DFT results

A neutral oxygen monovacancy (site 5 of 8) in HfZrTi2O8 (space group Pmm2, no. 25) (24-site supercell) was studied in DFT-r2SCAN (remark: doubtful: the moment doesn't fit the electron count, so bands are partly filled on this k-mesh), where its M_tot per cell equals 0.684 μB and its maximum site-projected spin moment equals 0.053 μB.
A slab cut parallel to the (11-20) plane of yttrium orthoaluminate (thickness: approx. 8 Å, indexing: ordered cell) was studied in DFT-r2SCAN, where its E_vac − E_CBM equals 2.11 eV.
A two-dimensional structure of SnSb2Te4 (space group R-3m, no. 166) (1 layer thick) was studied in DFT (LDA), where its IP equals 5.13 eV.
Sn substituting for Al (next to 2 As and 2 P) in Al4PAs3 (space group Amm2) (1 in 32) was studied in DFT-r2SCAN (remark: doubtful), where its substitution energy E_sub equals 2.14 eV.
Within DFT (LDA), CuAsN2 (space group I-42d, no. 122) is found to have a cell length a of 4.513 angstrom and a c-axis lattice parameter of 8.497 angstrom.
Within DFT-PBE, niobium replacing tungsten in a sheet of WSeTe (25% Nb doping) (remark: doubtful) is found to have an electron work function of 4.75 eV.
Within DFT-PBEsol, a slab cut parallel to the (110) plane of PtCdPb (around 9 angstroms thick, outermost cadmium swapped out for mercury) is found to have a nearest-neighbor distance averaged over all atoms of 2.768 angstrom, a height difference Δz between the highest and lowest atoms of 7.137 angstrom and a shortest interatomic distance between a substituted site and the remainder of the film of 2.809 angstrom.
Within PBE+D3(BJ), a neutral tungsten monovacancy (next to 3 S and 3 Se) in W2SSe3 (space group P3m1, no. 156) (24-site supercell) is found to have a mean outward NN displacement Δr around the defect of -0.016 angstrom and a maximum change in position of a host atom of 0.119 angstrom.
Within DFT (LDA), the (11-20) surface of Ni4InSb (space group P-6m2) (6.3 Å film) is found to have an electron work function of 4.89 eV.
Within DFT (LDA), a neutral nitrogen interstitial defect in cubic Laves phase SrPd2 (24-site supercell) is found to have a density of states within about 0.4 eV of the Fermi energy of 0.457 states/eV per atom.
Within DFT-PBEsol, a slab cut parallel to the (110) plane of tantalum monocarbide (around 9 angstroms thick, outermost tantalum swapped out for zirconium) is found to have an electron work function of 2.99 eV.
Within DFT-PBE, a neutral silicon-on-germanium antisite defect (site 8 of 11) in Ge11Si (space group P3m1, no. 156) (48-site supercell) is found to have a mean outward NN displacement Δr around the defect of -0.042 angstrom and a maximum change in position of a host atom of 0.054 angstrom.
TaWSe4 (space group P-6m2, no. 187) was studied in DFT-PBE, where its density of states within about 0.4 eV of the Fermi energy equals 0.365 states/eV per atom.
Measurements on ZnS (F-43m) find a volume of 19.84 Å³/atom (diffraction). cubic zinc sulphide was studied in DFT-PBEsol, where its volume equals 19.2 Å³/atom.
Within DFT-r2SCAN, the (10-11) facet of CaZn2Sb2 (space group P-3m1, no. 164) (3.5 Å thick film) (remark: doubtful: it includes the strain energy of another functional's geometry) is found to have an E_surf of 0.44 J/m2.
Within DFT (LDA), Pb2ZrTiO6 (space group Imm2) is found to have a conduction-band effective mass of 0.78 m0.